Simulation summary

We ran HSE06+D3 on LaSe2 (space group P21/c) and found that its formation energy is -2.08 eV per atom.
We ran r2SCANh on Ra2AlNbO6 (space group Fm-3m) and found that its formation energy is -3.09 eV per atom.
When Rb2HfF6 (space group I4/m) is calculated with DFT-HSE06, the formation energy is -3.54 eV per atom.
When Mn2Ni2AuSn2 (space group P-4m2) is calculated with DFT-r2SCAN, the formation energy is -0.18 eV per atom.
When RuRh5IrB3 (space group Cmc21) is calculated with DFT-r2SCAN, the formation energy is -0.23 eV per atom.
When Li3Mg2OsO6 (space group C2/m) is calculated with DFT-r2SCAN, the formation energy is -2.20 eV per atom.
We ran DFT-r2SCAN on Ta3Tc3BP2 (space group P-62m) and found that its formation energy is -0.70 eV per atom.
When MnCoGa2 (space group I4/mmm) is calculated with DFT-r2SCAN, the formation energy is -0.13 eV per atom.
We ran r2SCAN+U on BeAl2VO6 (space group Pna21) and found that its formation energy is -3.05 eV per atom.
When CsBa2Ta3O8S2 (space group P4/mmm) is calculated with DFT-PBE, the formation energy is -2.58 eV per atom.
When Mn2(SO4)3 (space group P-1) is calculated with DFT-r2SCAN, the formation energy is -1.60 eV per atom. Measurements on Mn2(SO4)3 (phase not stated) find a formation enthalpy of -666.9 kcal/mol (298 K).
We ran DFT-r2SCAN on YbHfF6 (space group Fm-3m) and found that its formation energy is -4.05 eV per atom.
When Li5Ni3O8 (space group R-3m) is calculated with r2SCANh, the formation energy is -1.60 eV per atom.
When FeRh2BO6 (space group Pnma) is calculated with r2SCAN+U, the formation energy is -1.56 eV per atom.
When Zr2BrCl3 (space group P-6m2) is calculated with HSEsol, the formation energy is -1.82 eV per atom.
We ran r2SCAN+rVV10 on Cs3Mo2I9 (space group R3m) and found that its formation energy is -1.00 eV per atom.
We ran DFT-PBE on Cs2Si2S5 (space group P-43m) and found that its formation energy is -1.03 eV per atom.
We ran r2SCAN+U on Bi4CuCoO8 (space group P4cc) and found that its formation energy is -1.28 eV per atom.
When NaFe4S4 (space group P2/m) is calculated with r2SCAN+rVV10, the formation energy is -0.62 eV per atom.
We ran r2SCAN+rVV10 on RbIn4I5 (space group P4/mmm) and found that its formation energy is -0.71 eV per atom.
When Sr2InTaO6 (space group Fm-3m) is calculated with DFT-r2SCAN, the formation energy is -2.94 eV per atom.
We ran DFT-PBE on MnPO4 (space group Cmcm) and found that its formation energy is -1.95 eV per atom.
We ran r2SCAN+D4 on C2P8S8 (space group P-1) and found that its formation energy is -0.03 eV per atom.
We ran r2SCAN+U on AgCaCrF6 (space group P-31c) and found that its formation energy is -3.01 eV per atom.
We ran r2SCAN+D3 on diamond (C) and found that its formation energy is 0.10 eV per atom. Measurements on C (Fd-3m) find a formation enthalpy of 1.895 kJ/mol, or 0.01964 eV/atom (diamond, 298 K, relative to graphite).
We ran r2SCAN+rVV10 on Cu2GaSe2Br (space group I-4m2) and found that its formation energy is -0.47 eV per atom.
We ran HSEsol on K7TaAs4 (space group Pmn21) and found that its formation energy is -0.54 eV per atom.
When Cu4NbS4Cl (space group C2) is calculated with r2SCAN+rVV10, the formation energy is -0.69 eV per atom.
We ran r2SCAN+rVV10 on HgW2Se4 (space group Pmm2) and found that its formation energy is -0.45 eV per atom.
When Zr(SO4)2 (space group P-3m1) is calculated with r2SCAN+D4, the formation energy is -2.07 eV per atom. Measurements on Zr(SO4)2 (Pnma) find a formation enthalpy of -2217.1 kJ/mol (298 K).
We ran r2SCAN+rVV10 on Sr2GeTcO6 (space group Cmmm) and found that its formation energy is -2.49 eV per atom.
When Yb5Pb3 (space group P63/mcm) is calculated with DFT-r2SCAN, the formation energy is -0.65 eV per atom. In experiments on it, the formation enthalpy is -462 kJ/mol (298 K, Knudsen effusion mass spectrometry).